GGA-PBE predicts that tetragonal ordered InSb<sub>0.5</sub>As<sub>0.5</sub>(100) surface [No. 115] (6.8 Å thick) has a computed minimum vertical band gap of 0.529 eV. In experiments on InSb0.5As0.5 (alloy, zinc blende, F-43m), the band gap is 0.11 eV (film, 5 K, magneto-infrared transmission).
LDA predicts that Si2N2O [Cmc21] has a computed minimum vertical band gap of 4.952 eV.
HSE06@PBE gives monoclinic HfSnO<sub>4</sub>(110) surface [No. 12] (11.3 Å thick) a computed minimum vertical band gap of 4.097 eV.
PBE0@PBE gives tetragonal Rb<sub>4</sub>HCl<sub>3</sub>(110) surface [No. 123] (6.5 Å thick) a computed minimum vertical band gap of 4.641 eV.
HSEsol predicts that a sheet of SnPtSe4 [C2/m] (1 layer) has a computed minimum vertical band gap of 1.888 eV.
HSE gives the (010) surface of GeSiO4 [Cmmm] (12.3 Å film) a computed minimum vertical band gap of 4.013 eV.
optB88-vdW gives a (001) slab of CsCl (roughly 14 Å in thickness, outermost Cs sites occupied by Rb) a computed minimum vertical band gap of 4.582 eV.
GGA-PBEsol predicts that delafossite CuInO<sub>2</sub> has a computed minimum vertical band gap of 0.561 eV.
r²SCAN predicts that rhombohedral MgHgSeTe [No. 160] has a computed minimum vertical band gap of 0.658 eV.
GGA-PBE gives the (110) surface of AgGaTe2 [I-42d] (4.4 Å film) a computed minimum vertical band gap of 1.847 eV. In experiments on bulk AgGaTe2 (chalcopyrite, I-42d), the band gap is 1.32 eV (direct).
PBE+D3 predicts that rhombohedral InAlO<sub>3</sub>(11-20) surface [No. 161] (10.3 Å thick) has a computed minimum vertical band gap of 1.901 eV.
HSE predicts that a 2D form of trigonal ordered GaTe<sub>0.5</sub>Se<sub>0.5</sub> [No. 164] (3L) has a computed minimum vertical band gap of 1.595 eV. As measured, GaTe0.5Se0.5 (alloy, monoclinic, C2/m) has a band gap of 1.8 eV (nanostructure, photoluminescence).
PBE0@PBE predicts that rock-salt AgCl(001) surface (11.1 Å thick) has a computed minimum vertical band gap of 4.559 eV. Experimentally, bulk AgCl (Fm-3m) has a smallest direct gap of 5.1 eV (roughly, at an unstated temperature, from the absorption edge).
HSE gives a sheet of PtS2 [P-3m1] (3 layers) a computed minimum vertical band gap of 1.779 eV.
HSE06@PBE gives the (100) surface of HfZrO4 [Cmmm] (13.7 Å film) a computed minimum vertical band gap of 5.627 eV.
GGA-PBE gives the (11-20) surface of CdHgZnSe3 [P3m1] (4.2 Å film) a computed minimum vertical band gap of 1.807 eV.
HSE06@PBE predicts that a 2D form of monoclinic ordered SnS<sub>0.5</sub>Se<sub>1.5</sub> [No. 6] (1-layer-thick film) has a computed minimum vertical band gap of 1.532 eV.
HSE06@PBE predicts that tetragonal PbSnTe<sub>2</sub> [No. 123] has a computed minimum vertical band gap of 0.369 eV.
SCAN predicts that trigonal GaAl<sub>2</sub>As<sub>3</sub>(11-20) surface [No. 156] (10.1 Å thick) has a computed minimum vertical band gap of 1.383 eV.
r²SCAN predicts that rhombohedral Ga<sub>2</sub>NAs(11-20) surface [No. 160] (5.4 Å thick) has a computed minimum vertical band gap of 0.851 eV.
HSE03 predicts that monoclinic ordered GeS<sub>0.5</sub>Te<sub>0.5</sub>(010) surface [No. 8] (17.9 Å thick) (remark: doubtful: the cells may differ in a second way, such as a distortion that only some of them made, so their differences needn't come from the stated change) has a computed minimum vertical band gap of 0.806 eV.
LDA gives orthorhombic Mg<sub>2</sub>ZnO<sub>3</sub>(001) surface [No. 71] (13.6 Å thick) a computed minimum vertical band gap of 1.229 eV.
PBE0@PBE predicts that rhombohedral ordered Ba<sub>0.5</sub>Ca<sub>0.5</sub>F<sub>2</sub>(11-20) surface [No. 166] (8.3 Å thick) has a computed minimum vertical band gap of 8.204 eV.
r2SCAN+D3(BJ) predicts that wolframite-type ScTaO<sub>4</sub>(010) surface (11.3 Å thick) has a computed minimum vertical band gap of 4.572 eV.